DFT results

[PET-MAD-S 1.6 (machine-learned potential)] monoclinic PbPdCo2O4 [P2/m, monoclinic]: lowest zone-centre optic mode frequency (negative when imaginary) = 22.61 cm^-1
[PBE+U] Sr2Sc2CoO6 [Cmce]: cell volume per atom = 14.7 Å^3/atom
[PBE] Cd5ZnTe6 [C2/m]: ΔE_f = -0.27 eV atom⁻¹
[PBEsol] orthorhombic MoTi2VO8 [Cmm2, orthorhombic]: density of electronic states g(E) within roughly 0.4 eV on either side of the Fermi level = 0.404 states/eV per atom, spin polarisation of the electronic states near the Fermi level = 61.73 %, largest on-site spin moment = 1.334 Bohr magnetons
[rigid-ion Morse (force field)] tetragonal Nd2NiO4 [I4/mmm, tetragonal], biaxially strained by -2% in the (110) plane: cell volume per atom = 13.6 Å^3/atom [expt.: unstrained Nd2NiO4 (I4/mmm): volume 12.96 Å³/atom (diffraction)]
[PET-OMat-S (machine-learned potential)] K3ErI6 [Fm-3m]: ΔE_f = -1.50 eV atom⁻¹
[r2SCAN] tetragonal ScAu2 [I4/mmm, tetragonal]: density of electronic states g(E) within roughly 0.2 eV on either side of the Fermi level = 0.331 states/eV per atom, mean Fermi velocity ⟨v_F⟩ = 6.111 10⁵ m/s
[MACE-MPA-0 (machine-learned potential)] tetragonal Li2CdSiS4 [I-4, tetragonal]: bulk elastic modulus = 39 GPa